Simulation summary

MnZn4S5 in P3m1 was studied in PBE0, where its maximum local spin moment equals 4.484 μ_B. tetragonal Gd2O3 (gadolinium(III) oxide) in P-4m2 was studied in DFT (PBE), where its maximum local spin moment equals 6.991 μ_B. orthorhombic MnNiZn2Te4 in Pmm2 was studied in DFT (PBE) (remark: doubtful), where its maximum local spin moment equals 4.024 μ_B. CdI2-type cobalt dibromide was studied in DFT-LDA, where its maximum local spin moment equals 2.334 μ_B. As measured, it has an ordered moment of 2.8 μB (for Co, neutron diffraction). orthorhombic AgCoHfF7 in Cmcm was studied in r2SCAN meta-GGA, where its maximum local spin moment equals 2.770 μ_B. Within r2SCAN meta-GGA, tetragonal PtNi4Cu5 in P4/mmm is found to have a maximum local spin moment of 0.367 μ_B. Within DFT (PBEsol), double perovskite barium nickel tungstate (under +6.75% shear between [110] and [001]) is found to have a maximum local spin moment of 1.588 μ_B, a strain energy E_s of 15.98 meV atom⁻¹ and a shearing stress (τ) of 5.879 GPa. Experiment gives unstrained Ba2NiWO6 (perovskite, Fm-3m) an ordered moment of 2.3 μB (for Ni, neutron diffraction). Within DFT-LDA, Eu2TiO4 in I4/mmm is found to have a maximum local spin moment of 6.499 μ_B. Within r2SCAN meta-GGA, LiFeSnO4 in Imma is found to have a maximum local spin moment of 4.150 μ_B. La3Ti2FeO9 in P4/mmm was studied in DFT (PBEsol) (remark: doubtful), where its maximum local spin moment equals 1.220 μ_B. Within DFT (PBEsol), an ultrathin sheet of CrBr3 (chromium(III) bromide) (biaxially strained in plane by +1.5%) is found to have a maximum local spin moment of 2.861 μ_B. Within vdW-DF-C09, MnP-type iron(III) phosphide in Pnma ((010) biaxial strain, ε = +1%) is found to have a maximum local spin moment of 0.571 μ_B. Experiment gives unstrained FeP (Pnma) an ordered moment of 0.46 μB (for Fe, 4.2 K, Fe I site). Within DFT (PBE), trigonal VW2NbS8 in P3m1 is found to have a maximum local spin moment of 0.612 μ_B. orthorhombic Hf2ZrCr2Si3 in Cmcm was studied in DFT (PBE), where its maximum local spin moment equals 0.000 μ_B. triclinic Na2Co2SO6 in P-1 was studied in r2SCAN meta-GGA, where its maximum local spin moment equals 2.610 μ_B. Within r2SCAN meta-GGA, orthorhombic K2LiFeO3 in Cmme is found to have a maximum local spin moment of 3.830 μ_B.